PET-OMat-S (machine-learned potential) gives rock-salt gallium nitride (+4.5% biaxial strain in the (110) plane, other dimensions held) a minimum optical phonon frequency ω_min at the Γ point (imaginary modes negative) of -163.4 cm^-1.

DFT (PBEsol) gives Ta3Pt4 (I4/mmm) a C33 of 420.5 GPa, a C44 of 125.2 GPa and a νH of 0.354.

hybrid DFT (HSE06) gives Cd5Hg2S6Se (Imm2) (-2% uniaxial strain along [100]) a calculated bandgap energy of 1.12 eV.

GFN1-xTB (tight binding) gives alpha-bismuth telluride (+3% uniaxial strain along [11-20]) (remark: without LO-TO splitting) an ω_max(Γ) of 173 cm^-1. Experiment gives unstrained Bi2Te3 (rhombohedral, R-3m) a highest zone-centre phonon of 133 cm⁻¹ (300 K, Raman).

DFT (PBEsol) predicts that CdRhPdZn (F-43m) has a minimum optical phonon frequency ω_min at the Γ point (imaginary modes negative) of 152.9 cm^-1.

MS1 predicts that Sc4La (I4/m) has a ΔHf of 0.08 eV per atom.

DFT (r2SCAN) gives CdMg2STe2 (C222) a harmonic mean of the directional hole effective masses of 0.484 m0.

DFT (PBEsol) predicts that Rb2AuCuS2 (C2/m) (remark: doubtful) has a harmonic mean of the directional hole effective masses of 0.421 m0.

DFT (PBEsol) predicts that Li2AgAsS4 (I-42m) (+4.5% biaxial strain in the (100) plane) has a strain energy of 9.319 meV/atom and a direction-averaged in-plane stress σip (positive for tension) of 1.643 GPa.

hybrid DFT (HSE06) gives CaPd2 (Imma) a D(E) averaged from about 0.2 eV below to about 0.2 eV above EF of 0.373 states/eV per atom.

HSE06+D3 predicts that In2TeS4 (C2/m) (-1.5% biaxial strain in the (001) plane) has an atomic volume of 26.9 Å³/atom.

r2SCAN+rVV10+SOC gives Zr2GeAsTe2 (P-4m2) a D(E) averaged from about 0.2 eV below to about 0.2 eV above EF of 0.301 states/eV per atom.

rVV10 gives Ta2MoWS8 (P1) a D(E) averaged from about 0.4 eV below to about 0.4 eV above EF of 0.491 states/eV per atom, a G_Hill of 34.18 GPa, an E_Hill of 85.42 GPa, an ω_max(Γ) of the simulation cell of 386.1 cm^-1, an alloy formation enthalpy from the Cm parent compounds TaWS4 and TaMoS4 of -0.792 meV/atom and a νH of 0.250.

hybrid DFT (HSE06) predicts that Ag2ZnGeTe4 (I-4) has a calculated bandgap energy of 0.87 eV.

PET-OMat-S (machine-learned potential) predicts that Ti3Ta2NbFe3Ru3 (Cmm2) has a ΔHf of -0.39 eV per atom.

OFR2 predicts that W2NiAl3 (R-3m) (-3% uniaxial strain along [0001]) has an atomic volume of 13.3 Å³/atom.

hybrid DFT (HSE06) gives Rh2CuPb (Fm-3m) (remark: without LO-TO splitting) an ω_max(Γ) of 188 cm^-1.

PBEsol+D3(BJ) gives InGaAlAs3 (P3m1) a C13 of 39.98 GPa, a C33 of 137.1 GPa, a C44 of 30.96 GPa, a νH of 0.285, a Vickers hardness (empirical model) of 5.345 GPa and a longitudinal sound velocity vl (polycrystalline) of 4.833 km/s.

hybrid DFT (HSE06) gives W2VSi6 (C222) a calculated bandgap energy of 0.00 eV.

DFT (r2SCAN) predicts that NbAl2 (P6/mmm) has a crystallographic density Dx of 5.026 g/cc, a mean nearest-neighbor separation of 2.656 Å, a lattice constant a of 4.460 Å, a unit-cell parameter c of 2.817 Å and an average distance from the Al site to its 3 nearest neighbors of 2.575 Å.

SG4 gives AgHg2GaTe4 (I-42m) a C44 of 21.49 GPa, a νH of 0.347, a longitudinal sound velocity vl (polycrystalline) of 3.043 km/s, a transverse sound velocity vt of the polycrystalline aggregate of 1.472 km/s and a Debye temperature ΘD from the average sound velocity of 155.0 K.

DFT (PBEsol) gives ZnGa2HfN4 (I-42m) (remark: doubtful: two programs disagree under PBEsol) a harmonic mean of the directional hole effective masses of 1.276 m0.

DFT (r2SCAN) predicts that La2Rh3Ge (R-3m) (-3% biaxial strain in the (0001) plane) has a D(E) averaged from about 0.2 eV below to about 0.2 eV above EF of 0.515 states/eV per atom, a strain energy of 22.27 meV/atom and a direction-averaged in-plane stress σip (positive for tension) of -6.489 GPa.

DFT (r2SCAN) gives Ag2GeS3 (Cc) (-0.5% biaxial strain in the (010) plane) a minimum optical phonon frequency ω_min at the Γ point (imaginary modes negative) of 18.31 cm^-1.